DFT results

LiSr3IrO6 (R-3c, rhombohedral), point defect Ni_Ir, 1 in 4 by r²SCAN -> substitution energy 0.1 eV
Sc4SbTe3 (Cmmm), Sn substituting for Sb, 1 in 4 by HSE06 -> density of states within about 0.4 eV of the Fermi level 0.515 states/eV per atom
TaCrAlC(10-10) surface (P63mc, hexagonal), 5.1 Å film by PBEsol -> surface energy 2.9 J/m2
ordered AlP0.25As0.25Sb0.5 (P3m1, trigonal) by HISS -> computed band gap 1.3 eV
CaRu4Ge6 (I-42m, tetragonal) by MACE-MPA-0 (machine-learned potential) -> lowest optical phonon at the zone centre (negative if imaginary) 79.30 cm⁻¹
Heusler V3Al by r²SCAN -> lattice constant a 6.029 Å, density 5.450 g/cm³, mean distance to the nearest neighbour 2.611 Å, shortest distance between two atoms 2.611 Å [measured: a = 6.144 Å (D03 (pseudo-Heusler), synchrotron x-ray diffraction)]
Al2S3 (R-3c, rhombohedral) by B3LYP -> volume 18 Å³/atom
Zr2VCu3 (R-3m) by optB88-vdW -> magnetic moment 0.2 μB/atom
EuGaGe (P63/mmc, hexagonal), neutral point defect Eu_i, 36-atom cell, from the pure elements by MACE-MPA-0 (machine-learned potential) -> formation energy 1.2 eV
Cs2KLi3Se3O12 (Imm2, orthorhombic) by SevenNet-0 (machine-learned potential) -> formation energy -1.4 eV/atom
Zr3IrNi2Zn3(10-10) surface (P-62m, hexagonal), 18.3 Å film by LDA (remark: doubtful: it includes the strain energy of another functional's geometry) -> surface energy 2.5 J/m2
CaSn2Br6 (C2/m, monoclinic) by rVV10 -> electron effective mass 0.49 m_e
Fe2B (I4/mcm, tetragonal) by WC -> density of states within about 0.4 eV of the Fermi level 0.917 states/eV per atom, spin polarisation near the Fermi level -1.85 %, largest spin moment on one atom 1.586 μB [measured: ordered moment = 1.9 μB (tetragonal CuAl2-type, for Fe)]
TiMo3S4Se2Te2 (Cm, monoclinic) by r²SCAN+D3(BJ) -> formation energy -0.8 eV/atom
Y3Ir2NiAl3 (P-62m, hexagonal) by MACE-MPA-0 (machine-learned potential) -> bulk modulus 93 GPa
Ti3Fe4Ga(110) surface (P4/mmm, tetragonal), 6.2 Å film by SOGGA (remark: doubtful: it includes the strain energy of another functional's geometry) -> surface energy 2.8 J/m2
CoPd2Ni (R3m), (11-20) surface, 4.0 Å film by PET-OMat-S (machine-learned potential) -> surface energy 1.7 J/m2
FeSi, thin film exposing the (110) face, about 14 Å thick, with Mn for the outermost Fe by rev-vdW-DF2 -> work function 5.0 eV
K2LiHgF6 (Fm-3m, cubic) by PBEsol (remark: doubtful) -> transverse speed of sound in a polycrystal 1.751 km/s, elastic Debye temperature 241.0 K
SrSiV2O8(10-10) surface (P-3, trigonal), 9.2 Å film by HSE06 -> computed band gap 4.5 eV
RuRhCo (I4mm, tetragonal) by PBEsol -> volume 12 Å³/atom
Ir2Rh3Pt2 (P-1, triclinic) by HISS -> computed band gap 0.0 eV
TaNb4VC3 (P3m1, trigonal), point defect N_C (next to 3 Nb and 3 V), 1 in 12 by LDA (remark: doubtful: it includes the strain energy of another functional's geometry) -> substitution energy -2.4 eV
Ta5Co (C2/m) by EAM (force field) -> bulk modulus 165 GPa